* α-Si3N4, ε_biax = +0.5% in the (0001) plane: DFT (PBEsol) calculated minimum direct energy gap 4.506 eV [experimental value: unstrained Si3N4 (P31c): optical gap 5.6 eV (powder, diffuse reflectance edge)]
* orthorhombic ZnSiN2 [Pna21]: PBE0@PBE calculated minimum direct energy gap 5.647 eV
* tetragonal CuBiSeO [P4/nmm]: DFT (PBEsol) calculated minimum direct energy gap 0.391 eV
* orthorhombic Bi2ZnBa2 [Ibam], ε_biax = -1.5% in the (010) plane: HSE06@PBE (remark: doubtful: the step to a band edge, which was taken from another method's bands, may not hold here) calculated minimum direct energy gap 0.731 eV
* PbCl2-type BaI2: HSE06@PBE calculated minimum direct energy gap 4.191 eV
* SnZrS4, 2D sheet: HSE06@PBE calculated minimum direct energy gap 1.840 eV
* trigonal InB2AlN4 [P3m1]: GW (G0W0 from PBE) calculated minimum direct energy gap 1.826 eV
* monoclinic ZnBeSTe [Cm], ε_biax = +1.6% in the (001) plane: DFT (r2SCAN) calculated minimum direct energy gap 2.300 eV
* orthorhombic TiSnSr2O6 [Pmm2]: PBE0 calculated minimum direct energy gap 4.928 eV
* SnGe2Te3 [C2/m]: HSE06@PBE calculated minimum direct energy gap 0.609 eV
* Rb2MgC2O6 [R-3m]: hybrid DFT (HSE06) calculated minimum direct energy gap 6.234 eV
* monoclinic HfY2SiO7 [Cm]: HSEsol calculated minimum direct energy gap 6.256 eV